| compound | symmetry | system | theory | remark | result | experimental value |
|---|---|---|---|---|---|---|
| Mg2CdO3 | C2/m | +0.75% biaxial strain in the (100) plane | DFT (PBEsol) | - | volume 11 Å³/atom | - |
| HfZrTiN3 | P3m1 | - | DFT (PBEsol) | doubtful: it includes the strain energy of another functional's geometry | formation energy -1.9 eV/atom | - |
| ordered Sn2.5Ge0.5C2 | Imm2 | - | PET-MAD-S 1.6 (machine-learned potential) | without LO-TO splitting | highest zone-center phonon frequency 613 cm-1 | - |
| In3AlN4 | R3m | -3% biaxial strain in the (10-10) plane, other dimensions held | SevenNet-0 (machine-learned potential) | - | energy relative to the unstrained cell 28.55 meV/atom; mean in-plane stress, positive in tension -11.16 GPa | - |
| Na2CuClBr2 | P3m1 | - | PBE+D3(BJ) | - | density 3.856 g/cm³; mean distance to the nearest neighbour 2.741 Å; lattice constant a 3.968 Å; lattice constant c 9.626 Å; mean distance from the Na site to its 3 nearest neighbours 2.813 Å | - |
| ordered Mg0.25Zn0.75O | P3m1 | - | DFT (PBEsol) | - | formation energy -1.8 eV/atom | - |
| Ba2InReO6 | Fm-3m | - | DFT-LDA | - | net magnetic moment 0.2 μB/atom | - |
| BiAlO3 | R3m | -3% biaxial strain in the (0001) plane, other dimensions held | vdW-DF | - | computed band gap 2.7 eV | - |
| MoN | P63/mmc | - | DFT (PBEsol) | - | volume 10 Å³/atom | MoN (P63mc): volume = 10.01 Å³/atom (diffraction) |
| Mg2CdZn5O8 | R3m | - | DFT (PBE) | - | computed smallest direct gap 0.381 eV | - |
| MgPbO3 | R3c | at 5 GPa | HSE06@PBE | - | computed band gap 2.2 eV | - |
| ordered Zr0.5Ti0.5N | P3m1 | - | DFT (PBE) | - | volume 11 Å³/atom | - |
| ZrGeN2 | P4/mmm | - | DFT (PBEsol) | - | elastic constant C13 109.4 GPa; elastic constant C33 357.0 GPa; elastic constant C44 48.93 GPa; Poisson's ratio (Hill average) 0.316; longitudinal speed of sound in a polycrystal 6.717 km/s; transverse speed of sound in a polycrystal 3.482 km/s | - |
| Li2SrNb2O7 | I4/mmm | - | DFT (PBE) | - | hole mass (harmonic mean over directions) 1.721 m_e | - |
| AgInOTe | P3m1 | - | DFT (PBE) | - | density of states within about 0.2 eV of the Fermi level 0.429 states/eV per atom; mean Fermi velocity 4.629 10⁵ m/s | - |
| HfNbO4 | P4/mmm | - | DFT (PBE) | - | volume 11 Å³/atom | - |